Calculated properties

Compound, Space group, Case, lab value, Method, Remark, Result
orthorhombic Co6Ga2Se7S2, "F222, orthorhombic", -, -, r2SCAN meta-GGA, -, formation energy ΔEcp relative to the most competing phases 34 meV/atom
orthorhombic lanthanum sulfide (La2S3), "Cmcm, orthorhombic", -, "La2S3 (γ, Th3P4-defect structure, I-43d): optical gap 2.8 eV", HSE06 hybrid DFT, -, computed minimum direct band gap 1.98 eV
CdNi(CN)2, Cm, -, -, r2SCAN+rVV10, -, E_f 0.36 eV atom⁻¹
rhombohedral intermetallic LaMg2Ni9, "R-3m, rhombohedral", -, -, r2SCAN meta-GGA, -, max. atomic moment 0.45 μ_B; spontaneous magnetization 0.23 T; abs(P(EF)) 50 %
hexagonal copper niobium sulfide (CuNbS2), "P-6m2, hexagonal", -, -, r2SCAN meta-GGA, -, E_f -0.92 eV atom⁻¹
orthorhombic rubidium lutetium hafnium oxide (RbLuHfO4), "Pbcm, orthorhombic", -, -, HSEsol, -, E_f -3.23 eV atom⁻¹
tetragonal palladium chloride (PdCl2), "I4/m, tetragonal", -, PdCl2 (Pnnm): volume 23.33 Å³/atom (diffraction), DFT (PBE), -, mean atomic volume 32.0 A^3/atom
L21 Cu2MnAl, -, transition: Curie, -, PBE linear response, -, magnon bandwidth from linear-response theory 200 meV
tetragonal cesium mercury fluoride (CsHg2F6), "P4/mmm, tetragonal", -, -, HSE06 hybrid DFT, -, crystal density 6.08 g/cc
monoclinic Tl2Ti2BrCl5, "C2, monoclinic", -, -, r2SCAN+U+rVV10, -, crystal density 4.84 g/cc; formation energy ΔEcp relative to the most competing phases 11 meV/atom
Ag3Sb, Pmmn, -, "formation enthalpy -0.5199 kJ/mol, or -0.001347 eV/atom (powder)", r2SCAN meta-GGA, -, E_f 0.04 eV atom⁻¹
trigonal V8O7Cl2, "P-3m1, trigonal", -, -, r2SCAN+rVV10, -, computed minimum direct band gap 1.70 eV
monoclinic intermetallic Y3Pt5Al6, "C2/m, monoclinic", -, -, r2SCAN meta-GGA, -, magnetization M 0.00 μB/atom
tetragonal scandium tantalum carbide (ScTaC2), "I4_1/amd, tetragonal", -, -, DFT (PBE), -, mean atomic volume 11.7 A^3/atom
KAcSiS4, P21/m, -, -, HSEsol, -, computed minimum direct band gap 3.72 eV; crystal density 3.79 g/cc; formation energy ΔEcp relative to the most competing phases -39 meV/atom
orthorhombic Mo2NH, "Imma, orthorhombic", -, -, r2SCAN meta-GGA, -, mean atomic volume 9.4 A^3/atom
cubic intermetallic UPd2Pb, "Fm-3m, cubic", -, -, DFT (PBE), -, crystal density 13.08 g/cc; formation energy ΔEcp relative to the most competing phases 106 meV/atom; energy of cohesion 4.41 eV atom⁻¹; density of states at the Fermi level 1.38 per eV per atom
Ac2NiHfO6, P21/c, -, -, r2SCAN meta-GGA, -, G-modulus 71 GPa; Young's modulus of elasticity 185 GPa
monoclinic strontium nickel oxide (Sr3Ni2O6), "C2/c, monoclinic", -, -, r2SCAN+U, -, magnetization M 0.00 μB/atom
La5Mg4Al, P4/m, -, -, r2SCAN meta-GGA, -, crystal density 4.44 g/cc; formation energy ΔEcp relative to the most competing phases 11 meV/atom; energy of cohesion 3.19 eV atom⁻¹; density of states at the Fermi level 0.99 per eV per atom
rhombohedral potassium nickel sulfide (KNi2S3), "R-3m, rhombohedral", compare: mixture, -, PBEsol against the same mixture, -, formation energy with respect to competing phases (PBEsol) 5 meV/atom
La2MnFeO6, P21/c, -, -, a study of an altermagnet's splitting in HSE06 (with r2SCAN+U's k-mesh correction), from a coarse k-mesh, average altermagnetic splitting ⟨ΔE⟩ from HSE06 0.063 eV
monoclinic titanium tin sulfide (TiSnS3), "P2_1/c, monoclinic", -, -, r2SCAN+rVV10, -, computed energy band gap 0.00 eV
rhombohedral BaSrYPaO6, "R3, rhombohedral", -, -, r2SCAN meta-GGA, -, magnetization M 0.00 μB/atom
trigonal Eu2PBr2, "P-3m1, trigonal", "U: 5, valence: 2", -, "r2SCAN+U, with Eu²⁺ and U = 5 eV", -, highest filled 4f level in r2SCAN+U -0.7 eV; position of the lowest unoccupied 4f level (r2SCAN+U) 9.3 eV
cubic sodium protactinium fluoride (NaPaF6), "Fm-3m, cubic", -, -, r2SCAN meta-GGA, -, crystal density 3.65 g/cc; energy of cohesion 5.40 eV atom⁻¹
triclinic NaLu2HF6, "P1, triclinic", -, -, HSE06 hybrid DFT, -, magnetization M 0.00 μB/atom
tetragonal platinum iridium oxide (Pt5IrO8), "P-4m2, tetragonal", -, -, r2SCAN meta-GGA, the magnetic order is undecided, max. atomic moment 0.41 μ_B; spontaneous magnetization 0.07 T; abs(P(EF)) 2 %; energy change from FM to the most stable non-FM ordering 3 meV per magnetic atom
hexagonal intermetallic LuPdTl, "P-62m, hexagonal", -, -, DFT (PBE), -, crystal density 12.32 g/cc; formation energy ΔEcp relative to the most competing phases 37 meV/atom; energy of cohesion 3.89 eV atom⁻¹; density of states at the Fermi level 0.79 per eV per atom
NdCrO3, Pnma, -, -, r2SCAN meta-GGA, 4f moments left out, magnetization M 0.00 μB/atom
orthorhombic thorium nickel silicide (ThNi4Si), "Cmmm, orthorhombic", -, -, r2SCAN meta-GGA, -, magnetization M 0.00 μB/atom
hexagonal potassium beryllium arsenide (K3Be4As4), "P-6m2, hexagonal", -, -, r2SCAN meta-GGA, -, E_f -0.38 eV atom⁻¹